Computed values

| Crystal | Symmetry | System | Method | Remark | Result | experiment |
|---|---|---|---|---|---|---|
| HfSn2S6 (hafnium tin sulfide) | C2/m, #12 | P = 4.5 GPa | HSE06@PBE | - | calculated energy band gap 0.89 eV | - |
| NbTi2W3N6 | P3m1 | at 2.5 GPa | r²SCAN | - | density of states within about 0.4 eV of the Fermi energy 0.391 states/eV per atom | - |
| CdHg3Te4 (cadmium mercury telluride) | P-4m2, #115 | shear strain of +4.5% between the [100] and [001] directions | GGA-PBEsol | - | mean NN distance 2.809 Å; minimum first-shell coordination distance d_min of Cd 2.802 Å; d_max from Cd to its first coordination shell 2.824 Å | - |
| In3Al4P3As4 | R3m, #160 | ε_biax = -1.6% in the (0001) plane | GGA-PBEsol | - | a-axis lattice constant 4.009 Å; c 70.69 Å; ρ_calc 4.279 g cm⁻³; mean NN distance 2.466 Å; minimum first-shell coordination distance d_min of In 2.498 Å; d_max from In to its first coordination shell 2.551 Å | - |
| Ge3Si3N8 | P-6, #174 | ε_biax = -2% in the (0001) plane | PET-OMat-S (machine-learned potential) | - | average volume per atom 11.2 Å3/atom | - |
| Ti4CN3 | R-3m, #166 | - | GGA-PBEsol | - | average volume per atom 9.5 Å3/atom | - |
| hexagonal zinc telluride | P63mc, #186 | ε_biax = +1.5% in the (0001) plane | PBE0@PBE | - | calculated energy band gap 2.87 eV | ZnTe (P63mc): band gap 2.3 eV (nanostructure, micro-photoluminescence of single nanowires at room temperature) |
| rock-salt niobium monocarbide | Fm-3m, #225 | ε_biax = -1.6% in the (001) plane | MEAM (force field) | without LO-TO splitting | highest Γ-point phonon frequency 553 1/cm | unstrained NbC (Fm-3m): zone-centre TO phonon 17 THz (zone-centre optical mode, TO and LO not distinguished) |
| LaAl2NbO7 (lanthanum aluminum niobium oxide) | Cmcm, #63 | - | GGA-PBE | - | ρ_calc 4.940 g cm⁻³; mean NN distance 1.900 Å; a-axis lattice constant 10.54 Å; cell parameter along the b axis 6.732 Å; c 7.537 Å; average of the 7 shortest interatomic distances from the Al site 2.290 Å | - |
| full-Heusler TiCo2Sn | - | - | LDA (VWN) | doubtful: the smearing may have much effect on the result | magnetic moment 0.40 μB/atom | saturation moment per atom 0.49 μB |
| LiLaAu4Ge4 | P4mm | - | r²SCAN | doubtful: it includes the strain energy of another functional's geometry | formation energy from the elements -0.36 eV per atom | - |
| GeSn2SSe2 | P3m1, #156 | - | r2SCAN+rVV10 | - | VRH shear modulus G 22.51 GPa; modulus of elasticity (Hill average) 56.43 GPa; C11 91.48 GPa; C12 24.84 GPa; C13 27.15 GPa | - |
| LiSbS2 | C2/c, #15 | +1.6% uniaxial deformation along [010] | GGA-PBEsol | doubtful | minimum first-shell coordination distance d_min of Sb 2.559 Å; d_max from Sb to its first coordination shell 2.853 Å | - |
| GaAl4P5 (gallium aluminum phosphide) | Cm, #8 | ε_biax = +1% in the (001) plane | GGA-PBEsol | - | d_max from Al to its first coordination shell 2.383 Å; strain component in the direction normal to (001) -0.818 % | - |
| Pb2Hg2SeTe3 | Cm, #8 | under uniaxial strain of +2.4% in the [010] direction, other dimensions fixed | GGA-PBE | - | mean NN distance 2.862 Å; minimum first-shell coordination distance d_min of Hg 2.736 Å; d_max from Hg to its first coordination shell 2.940 Å | - |
| tetragonal strontium nickel molybdate | - | - | PET-OMat-S (machine-learned potential) | not the ground state | average volume per atom 12.6 Å3/atom | volume 12.16 Å³/atom (diffraction) |